Calculated properties

According to G0W0@r2SCAN, plus r2SCAN's shift by spin-orbit coupling, Ag5SbS4 (Cmc21) (r2SCAN-optimized structure) has a calculated band gap of 1.6 eV. When it is measured, the band gap is 1.6 eV (stephanite). At the hybrid DFT (HSE06) level, MnSc7Cl12 (R-3) shows a calculated band gap of 0.1 eV. According to GW (G0W0@r2SCAN), MgCrF6 (R-3) has a calculated band gap of 3.1 eV. According to hybrid DFT (HSE06), Ba3ReN4 (Pmn21) has a calculated band gap of 0.5 eV. At the hybrid DFT (HSE06) level, a configurationally random alloy of ZnFe0.5Cr1.5O4 (Fd-3m) shows a calculated band gap of 3.5 eV. At the hybrid DFT (HSE06) level, elpasolite Cs2NaPuCl6 shows a calculated band gap of 3.7 eV. At the DFT (r2SCAN) level, Ba4In2O (P-1) shows a calculated band gap of 0.0 eV. According to r2SCAN+rVV10, Rb5P2Br2 (Cmce) has a calculated band gap of 0.2 eV. According to GW (G0W0@r2SCAN), La4Cu4O4Se3S (P4mm) has a calculated band gap of 2.9 eV. According to GW (G0W0@r2SCAN), AgBiO2 (P21/m) has a calculated band gap of 2.4 eV. At the GW (G0W0@r2SCAN) level, SrCaAg2P2 (P-3m1) shows a calculated band gap of 1.0 eV. According to hybrid DFT (HSE06), Ba3Rh2HfO9 (P-3m1) has a calculated band gap of 1.0 eV. According to DFT (r2SCAN), Ca6Ge2N (P21/c) has a calculated band gap of 0.9 eV. At the G0W0@r2SCAN level, ThOSe (P4/nmm) (on the r2SCAN structure) shows a calculated band gap of 2.0 eV. In the lab, it shows a band gap of 1.65 eV (single crystal, single-crystal optical absorption). According to hybrid DFT (HSE06), Cu2FeO4 (I41/amd) has a calculated band gap of 0.6 eV. According to hybrid DFT (HSE06), BaPdSbO6 (P312) has a calculated band gap of 0.5 eV.